DFT results

| Formula | Space group | Case | observed | Functional | Remark | Result |
|---|---|---|---|---|---|---|
| Te2O2SeS | Pm | -1% biaxial strain in the (001) plane | - | HSE06+BSE | - | median energy of optical transitions 4.199 eV |
| Cu3Ga2Sn | Amm2 | - | - | PET-OMAD-S (machine-learned potential) | - | softest optical mode frequency at q = 0 (negative if unstable) 56.91 1/cm |
| tetragonal BaNbO$_6$PbTi | I4/mmm, No. 139 | at a pressure of 3 GPa | - | vdW-DF3-opt2 | - | density of states N(E) averaged over approximately E$_F$ ± 0.4 eV 0.236 states/eV per atom |
| tetragonal BaGe$_2$Mn$_2$ | I4/mmm, No. 139 | biaxially strained by -2% in the (001) plane | - | SevenNet-l3i5 (machine-learned potential) | - | volume per atom 21 A^3/atom |
| tetragonal AlAuTi$_2$ | I4/mmm, No. 139 | - | - | MACE-MPA-0 (machine-learned potential) | - | volume per atom 16 A^3/atom |
| ScSbRu2O6 | C2/m | - | - | DFT-LDA | - | density of states N(E) averaged over approximately E$_F$ ± 0.2 eV 0.563 states/eV per atom |
| rhombohedral CNb$_2$Se$_2$ | R-3m, No. 166 | C2/m symmetry prior to optimization | - | r2SCAN meta-GGA | doubtful: it includes the strain energy of another functional's geometry | ΔE relative to P-3m1 1.87 meV atom⁻¹ |
| CoPdNi6 | P-6m2 | - | - | PBEsol+DMFT | - | largest persistent d-electron local moment in the paramagnet 1.436 μB; instantaneous d-shell moment (maximum over sites) 1.822 μB; quasiparticle mass renormalization 2.635 |
| cubic Pd$_{12}$W | Im-3, No. 204 | - | - | PBEsol+SOC | - | density of states N(E) averaged over approximately E$_F$ ± 0.4 eV 1.119 states/eV per atom |
| orthorhombic AgCoRuV | Pmmm, No. 47 | - | - | PBEsol+DMFT | - | largest persistent d-electron local moment in the paramagnet 0.962 μB; instantaneous d-shell moment (maximum over sites) 1.957 μB; quasiparticle mass renormalization 2.494 |
| orthorhombic ordered In$_{0.25}$Al$_{0.75}$P$_{0.75}$Sb$_{0.25}$ | Pmm2, No. 25 | - | - | r2SCAN meta-GGA | - | distance from aluminum to the furthest atom in its first coordination sphere 2.612 Å |
| hexagonal AlHfNi | P-62m, No. 189 | - | - | GGA-PBEsol | - | density of states N(E) averaged over approximately E$_F$ ± 0.2 eV 0.422 states/eV per atom |
| tetragonal GaHg$_2$NaS$_4$ | I-42m, No. 121 | - | - | PET-MAD-S 1.6 (machine-learned potential) | - | formation enthalpy -0.7 eV/atom |
| monoclinic C$_3$NbTi$_2$W | Cm, No. 8 | biaxially strained by +2.4% in the (001) plane | - | GGA-PBEsol | - | E$_{strain}$ 17.66 meV atom⁻¹; average in-plane stress (σ$_{xx}$ + σ$_{yy}$)/2 (tensile > 0) 10.13 GPa |
| trigonal Ba$_3$FeO$_9$Sn$_2$ | P-3m1, No. 164 | at a pressure of 5 GPa | - | MS1 | - | density of states N(E) averaged over approximately E$_F$ ± 0.4 eV 0.090 states/eV per atom; degree of spin polarisation around E$_F$ 98.98 %; largest atomic spin magnetic moment 3.448 μB |
| Eu2STe | P4/mmm | +1% uniaxial strain along [100] | - | HSE06 hybrid DFT | - | largest atomic spin magnetic moment 6.709 μB |
| tetragonal tantalum phosphide | I4$_1$md, No. 109 | under uniaxial strain of +1% in the [001] direction | - | GGA-PBEsol | - | volume per atom 16 A^3/atom |
| orthorhombic ordered PbSnS$_{1.5}$Te$_{0.5}$ | Pmm2, No. 25 | - | - | r2SCAN meta-GGA | - | volume per atom 28 A^3/atom |
| rhombohedral O$_2$PdZn | R-3m, No. 166 | under +5.4% shear between [1-100] and [0001] | - | r2SCAN meta-GGA | - | avg. NN distance r$_{NN}$ 1.951 Å; shortest O nearest-neighbour distance 1.928 Å; distance from oxygen to the furthest atom in its first coordination sphere 2.065 Å |
| Co3Ni3Cu2 | Pmn21 | - | - | GGA-PBEsol | - | computed band gap E$_g$ 0.0 eV |
| tetragonal ordered Sn$_{0.25}$Ge$_{0.5}$Si$_{0.25}$Se$_2$ | P-4, No. 81 | biaxially strained by +1% in the (100) plane | - | HSE12 | - | computed direct gap E$_g$,dir 3.024 eV |
| orthorhombic CaS$_3$Sn | Cmcm, No. 63 | - | - | HSE06 hybrid DFT | - | volume per atom 22 A^3/atom |
| trigonal Cr$_2$Se$_8$Zr | P-3m1, No. 164 | in the unit cell of ZrMo$_2$Se$_8$ | - | PBEsol+DMFT | - | largest persistent d-electron local moment in the paramagnet 0.197 μB; instantaneous d-shell moment (maximum over sites) 1.954 μB; quasiparticle mass renormalization 1.117 |
| BaAlGeH | P3m1 | +1% uniaxial strain along [0001] | unstrained BaAlGeH (P3m1): highest zone-centre phonon = 1250 cm⁻¹ (powder, infrared and inelastic neutron scattering) | GGA-PBEsol | without LO-TO splitting | highest Γ-point phonon frequency 1243 1/cm |
| cubic Ag$_9$NTe$_3$ | Pm-3m, No. 221 | - | - | BEEF-vdW | - | volume per atom 22 A^3/atom |
| trigonal ordered VS$_{0.8}$Se$_{1.2}$ | P3m1, No. 156 | under uniaxial strain of -2.4% in the [1-100] direction | - | DFT-LDA | - | density of states N(E) averaged over approximately E$_F$ ± 0.4 eV 0.650 states/eV per atom |
| urea phase IV (CH$_4$N$_2$O) | - | at a pressure of 2 GPa | - | PBEsol+D3 | - | volume per atom 7 A^3/atom |
| monoclinic As$_2$BiLu$_6$P$_3$ | C2/m, No. 12 | - | - | HSE06 hybrid DFT | - | computed band gap E$_g$ 0.0 eV |
| HfZr4CN4 | R3m | +1% uniaxial strain along [1-100] | - | GGA-PBEsol | - | volume per atom 12 A^3/atom |
| cubic AlNbO$_6$Pb$_2$ | Fm-3m, No. 225 | - | - | GGA-PBEsol | - | elastic tensor component C$_{44}$ 107.9 GPa; Hill-averaged Poisson ratio 0.280; longitudinal acoustic velocity (polycrystalline average) 5.983 km s⁻¹; v$_t$ (polycrystal) 3.307 km s⁻¹; Debye temperature (elastic) 479.6 K |
| SrMgPt4Sn2 | R-3m | - | - | optB88-vdW | - | density of states N(E) averaged over approximately E$_F$ ± 0.2 eV 0.353 states/eV per atom |
| MgCu4Sn-type MgNi$_4$Y | - | under uniaxial strain of +1% in the [110] direction | - | GGA-PBEsol | - | volume per atom 14 A^3/atom |